Calculated properties

## Hg₃AsS₄Cl (P6₃mc), at the r2SCAN geometry
CAM-B3LYP results
computed band gap: 4.99 eV
experiment: band gap = 2.41 eV (optical absorption)

## Mg₂Ca (P6₃/mmc)
PET-OMat (a learned potential that was trained on PBE), at its own relaxed structure and not DFT's results
formation energy: -0.11 eV/atom
experiment: formation enthalpy = -39.42 kJ/mol, or -0.1362 eV/atom (acid solution calorimetry)

## In(OH)3 (R-3), on the r2SCAN structure
r2SCAN0 results
computed band gap: 5.75 eV
experiment: In(OH)3 (Im-3): band gap = 5.17 eV

## rock-salt EuTe
r2SCAN+D3 results
remark: the same as its TO mode, since it is a metal in this method
LO phonon at Γ: 115 cm⁻¹
experiment: EuTe (phase not stated): zone-centre LO phonon = 145 cm⁻¹ (1.8 K, resonant Raman scattering)

## rock-salt LaTe (Fm-3m)
vdW-DF2 results
formation energy: -1.56 eV/atom
experiment: formation enthalpy = -279.2 kJ/mol (298 K, Knudsen effusion mass spectrometry)

## CePO₄ (P2₁/c)
r2SCAN results
volume: 12.6 Å³/atom
experiment: volume = 12.45 Å³/atom (diffraction)

## YNiSi3 (Cmmm)
revPBE+D3 results
lattice constant a: 3.864 Å
lattice constant b: 20.813 Å
lattice constant c: 3.874 Å
experiment: a = 3.93, b = 21.021, c = 3.96 Å (single crystal, single-crystal X-ray diffraction, on the paper's own axes)

## double perovskite TaYSr₂O₆
B3LYP results
computed least direct gap: 5.81 eV
experiment: band gap = 4.7 eV (powder, diffuse reflectance)

## monoclinic W₂LuKO₈
r2SCAN0 results
computed least direct gap: 6.28 eV

## α-Ta
revPBE results
lattice constant a: 3.333 Å
experiment: a = 3.306 Å (bcc, 293 K)

## B1 SrSe
vdW-DF3-opt2 results
isotropic shear modulus: 29.6 GPa
isotropic Young's modulus: 73.0 GPa
isotropic Poisson's ratio: 0.231
elastic constant C11: 109 GPa
elastic constant C12: 13.5 GPa
elastic constant C13: 13.5 GPa

## RuO₂ (P4₂/mnm)
r2SCAN+rVV10 results
formation energy: -1.24 eV/atom
experiment: formation enthalpy = -313.5 kJ/mol (298.15 K, solid-electrolyte emf with measured heat capacities)

## AlCaSiN₃ (Cc)
PBE results
lattice constant a: 9.919 Å
lattice constant b: 5.691 Å
lattice constant c: 5.073 Å

## α-KHF₂ (I4/mcm)
BEEF-vdW, with its ensemble's spread results
formation energy: -2.34 eV/atom
experiment: formation enthalpy = -927.8 kJ/mol (298.15 K, evaluated thermochemical table)

## frankdicksonite (BaF₂)
HSE06 results
formation energy: -4.04 eV/atom
experiment: formation enthalpy = -1207.1 kJ/mol (298 K)

## IrHo (Pm3̄m)
PBE+D3 results
remark: 4f moments left out
spin moment of Ir: 0.00 μB